When WMo2Se6 (P-6m2) (-1.5% biaxial strain in the (0001) plane) is calculated with HSE06+D3, the lattice constant a is 3.215 Å, the lattice constant c is 20.36 Å, the density is 7.740 g/cm³, the mean distance to the nearest neighbour is 2.500 Å, the shortest distance from W to its first shell of neighbours is 2.505 Å and the longest distance from W to its first shell of neighbours is 2.505 Å.
When Pd3Ti (Pmmn) (-1.5% (001) biaxial strain) is calculated with DFT (r2SCAN), the lattice constant a is 4.367 Å, the lattice constant b is 5.451 Å, the lattice constant c is 4.931 Å, the density is 10.39 g/cm³, the mean distance to the nearest neighbour is 2.704 Å and the shortest distance from Pd to its first shell of neighbours is 2.699 Å.
We ran DFT (PBEsol) on CrZn (P4/nmm) (spins parallel) and found that its lattice constant a is 2.924 Å, its lattice constant c is 5.843 Å, its density is 7.803 g/cm³ and its mean distance to the nearest neighbour is 2.437 Å.
We ran DFT (r2SCAN) on PdTiGe (P-62m) and found that its lattice constant a is 6.594 Å, its lattice constant c is 3.715 Å, its density is 8.080 g/cm³, its mean distance to the nearest neighbour is 2.562 Å, its shortest distance from Ge to its first shell of neighbours is 2.477 Å and its longest distance from Ge to its first shell of neighbours is 2.723 Å. As measured, it has a = 6.603, c = 3.7 Å (X-ray diffraction).
When AlGaIn2P4 (R3m) (-1.6% (0001) biaxial strain) is calculated with DFT (r2SCAN), the lattice constant a is 3.949 Å, the lattice constant c is 39.87 Å, the density is 4.165 g/cm³, the mean distance to the nearest neighbour is 2.413 Å, the shortest distance from Al to its first shell of neighbours is 2.351 Å and the longest distance from Al to its first shell of neighbours is 2.399 Å.
When Ga3B3As4Sb2 (P3m1) (-2.4% (0001) biaxial strain) is calculated with DFT (r2SCAN), the lattice constant a is 3.721 Å, the density is 5.667 g/cm³, the mean distance to the nearest neighbour is 2.263 Å and the shortest distance from Sb to its first shell of neighbours is 2.279 Å.
We ran HSE06+D3 on Pt2SnS4Se2 (P3m1) (+1.5% (0001) biaxial strain) and found that its lattice constant a is 3.673 Å, its lattice constant c is 16.28 Å, its density is 6.942 g/cm³, its mean distance to the nearest neighbour is 2.480 Å, its shortest distance from Sn to its first shell of neighbours is 2.566 Å and its longest distance from Sn to its first shell of neighbours is 2.660 Å.
When Zn5Cd3Te8 (R3m) is calculated with DFT (r2SCAN), the lattice constant a is 4.431 Å, the lattice constant c is 87.50 Å, the density is 5.642 g/cm³, the mean distance to the nearest neighbour is 2.687 Å, the shortest distance from Te to its first shell of neighbours is 2.642 Å and the longest distance from Te to its first shell of neighbours is 2.823 Å.
We ran HSE06+D3 on C16H11N3 (P-1) (at 3 GPa) and found that its lattice constant a is 8.105 Å, its lattice constant b is 8.206 Å, its lattice constant c is 8.527 Å, its density is 1.625 g/cm³, its mean distance to the nearest neighbour is 1.156 Å and its shortest distance from H to its first shell of neighbours is 1.075 Å.
When La2PdNiSb2 (P-6m2) is calculated with DFT (PBEsol), the lattice constant a is 4.495 Å, the lattice constant c is 8.160 Å, the density is 7.984 g/cm³ and the mean distance to the nearest neighbour is 2.826 Å.
When Ti3TaP4 (C2) (at 8 gigapascals) is calculated with DFT (r2SCAN), the lattice constant a is 4.616 Å, the lattice constant b is 11.19 Å, the lattice constant c is 4.614 Å, the density is 6.250 g/cm³, the mean distance to the nearest neighbour is 2.459 Å and the shortest distance from P to its first shell of neighbours is 2.456 Å.
We ran HSE06+D3 on CBr2Se4 (Pna21) (+1.5% uniaxial strain along [010]) and found that its lattice constant a is 21.12 Å, its lattice constant b is 4.508 Å, its lattice constant c is 8.548 Å, its density is 3.980 g/cm³, its mean distance to the nearest neighbour is 2.114 Å and its shortest distance from C to its first shell of neighbours is 1.828 Å. Experimentally, CBr2Se4 (Pna21) has a = 21.169, b = 4.176, c = 8.496 Å (diffraction, on the paper's own axes).
When Fr2AsOF5 (I4mm) (-0.8% uniaxial strain along [110]) is calculated with hybrid DFT (HSE06), the lattice constant a is 6.438 Å, the lattice constant c is 9.822 Å, the density is 5.155 g/cm³, the mean distance to the nearest neighbour is 2.099 Å, the shortest distance from O to its first shell of neighbours is 1.655 Å and the longest distance from O to its first shell of neighbours is 1.655 Å.
We ran DFT (r2SCAN) on InBPSb (P3m1) and found that its lattice constant a is 3.903 Å, its lattice constant c is 6.628 Å, its density is 5.287 g/cm³, its mean distance to the nearest neighbour is 2.208 Å, its shortest distance from Sb to its first shell of neighbours is 2.380 Å and its longest distance from Sb to its first shell of neighbours is 2.380 Å.
When Bi3Sn2Au6Sb (Amm2) is calculated with DFT (r2SCAN), the lattice constant a is 5.791 Å, the lattice constant b is 5.786 Å, the lattice constant c is 17.50 Å, the density is 12.28 g/cm³, the mean distance to the nearest neighbour is 2.854 Å and the shortest distance from Bi to its first shell of neighbours is 2.865 Å.
We ran hybrid DFT (HSE06) on InGa4P3Sb2 (Imm2) and found that its lattice constant a is 4.089 Å, its lattice constant b is 4.114 Å, its lattice constant c is 29.20 Å, its density is 4.936 g/cm³, its mean distance to the nearest neighbour is 2.471 Å and its shortest distance from In to its first shell of neighbours is 2.549 Å.
We ran DFT (r2SCAN) on PbCdS2 (P4/mmm) and found that its lattice constant a is 4.055 Å, its lattice constant c is 5.727 Å, its density is 6.764 g/cm³ and its mean distance to the nearest neighbour is 2.864 Å.
We ran DFT (r2SCAN) on Ta2TiNb12 (I4/m) (-2.25% uniaxial strain along [001]) and found that its lattice constant a is 7.433 Å, its lattice constant c is 9.685 Å, its density is 9.461 g/cm³, its mean distance to the nearest neighbour is 2.823 Å, its shortest distance from Ta to its first shell of neighbours is 2.862 Å and its longest distance from Ta to its first shell of neighbours is 2.881 Å.
When Cr3Au5 (Cmmm) (+3% biaxial strain in the (001) plane) is calculated with DFT (PBEsol) (remark: not the ground state), the lattice constant a is 7.436 Å, the lattice constant b is 8.697 Å, the lattice constant c is 4.122 Å, the density is 14.21 g/cm³, the mean distance to the nearest neighbour is 2.746 Å and the shortest distance from Cr to its first shell of neighbours is 2.665 Å.
When BaRu2Ga5 (Immm) (+1% biaxial strain in the (001) plane) is calculated with DFT (r2SCAN), the lattice constant a is 4.337 Å, the lattice constant b is 7.189 Å, the lattice constant c is 10.92 Å, the density is 6.710 g/cm³, the mean distance to the nearest neighbour is 2.580 Å and the shortest distance from Ga to its first shell of neighbours is 2.355 Å.
When Tl2Zn4NbTa (P4/mmm) (+0.5% (110) biaxial strain) is calculated with DFT (r2SCAN), the lattice constant a is 4.125 Å, the lattice constant c is 16.17 Å, the density is 11.40 g/cm³, the mean distance to the nearest neighbour is 2.883 Å, the shortest distance from Ta to its first shell of neighbours is 2.879 Å and the longest distance from Ta to its first shell of neighbours is 2.929 Å.
When SrB2S4 (R-3) is calculated with hybrid DFT (HSE06), the lattice constant a is 8.665 Å, the lattice constant c is 22.20 Å, the density is 2.459 g/cm³, the mean distance to the nearest neighbour is 1.982 Å, the shortest distance from B to its first shell of neighbours is 1.786 Å and the longest distance from B to its first shell of neighbours is 1.807 Å. In experiments on SrB2S4 (R-3), a = 8.605, c = 21.542 Å (diffraction).
We ran DFT (r2SCAN) on La3Pt3Bi4 (I-43d) and found that its lattice constant a is 10.23 Å, its density is 11.41 g/cm³, its mean distance to the nearest neighbour is 2.942 Å, its shortest distance from Bi to its first shell of neighbours is 2.861 Å and its longest distance from Bi to its first shell of neighbours is 2.861 Å.
We ran DFT (r2SCAN) on Ta3TiB4 (Pmm2) (uniaxially strained by -2.4% along [001]) and found that its lattice constant a is 3.140 Å, its lattice constant b is 3.286 Å, its lattice constant c is 8.455 Å, its density is 12.07 g/cm³, its mean distance to the nearest neighbour is 2.128 Å and its shortest distance from Ta to its first shell of neighbours is 2.384 Å.